Computed values

Au3Na3Sb2 (space group R-3m, No. 166) was studied in HSE, where its theoretical VBM–CBM gap equals 0.00 eV.

Fe8O16Si3 (space group P1, No. 1) was studied in r2SCAN+U, where its net magnetic moment μ equals 0.96 μB/atom.

CrMoO5P (space group C2/c, No. 15) was studied in r2SCAN+rVV10, where its ΔHf equals -2.12 eV per atom.

Within r2SCAN with spin-orbit coupling, tetragonal AuCl3Cs perovskite is found to have a VBM spin splitting (r2SCAN) of 0.000 meV, an αR (VBM, r2SCAN) of 0.00 eV Å, a r²SCAN spin-splitting energy ΔE at the CBM of 0.000 meV, an αR (CBM, r2SCAN) of 0.00 eV Å and a r2SCAN VBM valley splitting of 0.000 meV.

As measured, La2(CN2)NCl (Cmmm) has a volume of 18.23 Å³/atom (293 K, diffraction). La2(CN2)NCl (space group Cmmm) was studied in r2SCAN+rVV10, where its cell volume per atom equals 18.0 Å³/atom.

Within r²SCAN, AlCu3Li2 (space group P-3m1, No. 164) is found to have a cell volume per atom of 12.3 Å³/atom.

CuLaO5SrTl (space group Aem2, No. 39) was studied in r²SCAN, where its net magnetic moment μ equals 0.00 μB/atom.

Within r²SCAN, AcOPZn (space group P4/nmm, No. 129) is found to have a cell volume per atom of 19.4 Å³/atom.